First-principles data

formula	space group	system	observed	functional	remark	result
MnCo3B	Pm-3m	-	-	r²SCAN	-	crystal density 7.48 g/cc; signed distance to the hull of all other phases (positive above) 247 meV atom⁻¹; E$_{coh}$ 4.70 eV per atom; DOS at E$_{F}$ 0.51 per eV per atom
monoclinic bismuth diselenide	C2/m	-	-	HSE06+D3	-	magnetic moment 0.0 μB/atom
triclinic LiSc$_{5}$S$_{8}$	P$\bar{1}$	-	-	HSE06	-	theoretical lowest direct bandgap 2.65 eV
hexagonal U$_{3}$ZrSb$_{5}$	P6$_{3}$/mcm	-	-	r²SCAN	-	exothermicity of the reaction with ice 2.29 eV per molecule
tetragonal Ba$_{2}$Mn$_{4}$SbP$_{3}$	P4mm	-	-	r2SCAN+rVV10	-	cell volume per atom 22 Å^3/atom
triclinic Li$_{2}$Co$_{3}$O$_{5}$	P$\bar{1}$	-	-	r2SCAN+U	the magnetic order is undecided	magnetic moment 0.1 μB/atom
tetragonal UHfN$_{2}$	I4$_{1}$/amd	-	-	r²SCAN	-	crystal density 14.04 g/cc; signed distance to the hull of all other phases (positive above) 134 meV atom⁻¹; E$_{coh}$ 7.01 eV per atom; DOS at E$_{F}$ 0.46 per eV per atom
MnVO(PO4)	C2/c	-	-	r2SCAN+U	-	maximum altermagnetic spin splitting 0.33 eV; mean altermagnetic spin-splitting energy ⟨ΔE⟩ 0.056 eV
monoclinic ThCoH$_{4}$	P2$_{1}$/m	-	-	r²SCAN	-	largest atomic magnetic moment 0.85 Bohr magnetons; spontaneous magnetization 0.00 T; modulus of the electron spin polarization P(E$_{F}$) 0.0 %; magnetic energy difference ΔE = E$_{other}$ − E$_{FM}$ (lowest-energy other order) -35 meV per magnetic atom
LiMgMn2S4	P1	-	-	r²SCAN	-	magnetic moment 0.0 μB/atom
DyTiO3Cl	C2/m	-	-	r²SCAN	-	formation energy -3.4 eV per atom
Fe2SiO4F	C2/m	-	-	r2SCAN+U	-	crystal density 3.69 g/cc; signed distance to the hull of all other phases (positive above) 47 meV atom⁻¹
trigonal PbHg$_{2}$Cl$_{6}$	P$\bar{3}$1m	-	-	r2SCAN+rVV10	-	K$_{0}$ 39 GPa
cubic EuZn	Pm$\bar{3}$m	-	-	r²SCAN	-	crystal density 7.02 g/cc; signed distance to the hull of all other phases (positive above) -35 meV atom⁻¹; E$_{coh}$ 2.12 eV per atom; DOS at E$_{F}$ 0.72 per eV per atom
tetragonal BaZn$_{2}$Sn$_{2}$	P4/nmm	-	-	PBE	-	formation energy -0.4 eV per atom
rhombohedral MnNi$_{3}$Be$_{4}$	R$\bar{3}$m	-	-	r2SCAN+rVV10	-	largest atomic magnetic moment 2.99 Bohr magnetons; spontaneous magnetization 0.00 T; modulus of the electron spin polarization P(E$_{F}$) 0.0 %; magnetic energy difference ΔE = E$_{other}$ − E$_{FM}$ (lowest-energy other order) -17 meV per magnetic atom
rhombohedral Y$_{2}$FePt$_{3}$	R$\bar{3}$m	-	-	r²SCAN	-	cell volume per atom 18 Å^3/atom
cubic perovskite strontium ferrate(IV)	-	-	density = 5.488 g/cm³ (perovskite, from unit-cell volume)	r2SCAN+U	-	crystal density 5.57 g/cc; DOS at E$_{F}$ 0.11 per eV per atom
TlF	P4/nmm	-	-	PBE	-	magnetic moment 0.0 μB/atom
tetragonal Ca$_{2}$FeO$_{3}$Br	P4/nmm	-	-	r2SCAN+U	-	crystal density 3.95 g/cc; signed distance to the hull of all other phases (positive above) -2 meV atom⁻¹
monoclinic ZnInSnN$_{3}$	Cc	-	-	r²SCAN	-	cell volume per atom 14 Å^3/atom
monoclinic WTc$_{3}$N$_{3}$Cl$_{9}$	Cm	-	-	r2SCAN+U+rVV10	-	magnetic moment 0.0 μB/atom
cubic RuAs$_{3}$	Im$\bar{3}$	-	-	PBE	-	magnetic moment 0.0 μB/atom
Cr5O6F6	C2/m	-	-	r2SCAN+U	-	crystal density 4.46 g/cc; signed distance to the hull of all other phases (positive above) 31 meV atom⁻¹; DOS at E$_{F}$ 0.14 per eV per atom
cubic NbVTcGa	F$\bar{4}$3m	-	-	r²SCAN	-	crystal density 8.57 g/cc; signed distance to the hull of all other phases (positive above) 132 meV atom⁻¹; E$_{coh}$ 5.37 eV per atom; DOS at E$_{F}$ 0.65 per eV per atom
rhombohedral Mn$_{3}$Cl$_{2}$	R$\bar{3}$m	-	-	r2SCAN+rVV10	-	formation energy -0.7 eV per atom
orthorhombic LaHfN$_{3}$	Pmmn	-	-	r²SCAN	-	formation energy -1.3 eV per atom
orthorhombic CsCoO$_{2}$	Fdd2	-	CsCoO2 (Cmce): ordered moment = 2.628 μB (for Co, 300 K, neutron powder diffraction)	r2SCAN+U	-	largest atomic magnetic moment 2.70 Bohr magnetons; spontaneous magnetization 0.00 T; magnetic energy difference ΔE = E$_{other}$ − E$_{FM}$ (lowest-energy other order) -293 meV per magnetic atom
Cs4Pb4Sn5	I4mm	-	-	PBE	-	crystal density 5.20 g/cc; signed distance to the hull of all other phases (positive above) -4 meV atom⁻¹; E$_{coh}$ 2.58 eV per atom
orthorhombic Pd$_{2}$Au$_{7}$P	Amm2	non-spin-polarized	-	r²SCAN	-	cell volume per atom 17 Å^3/atom
ErIr2B2	Fddd	-	-	PBE	-	cell volume per atom 15 Å^3/atom
triclinic NaGdCl$_{4}$	P$\bar{1}$	-	-	r2SCAN+rVV10	-	theoretical bandgap energy 3.9 eV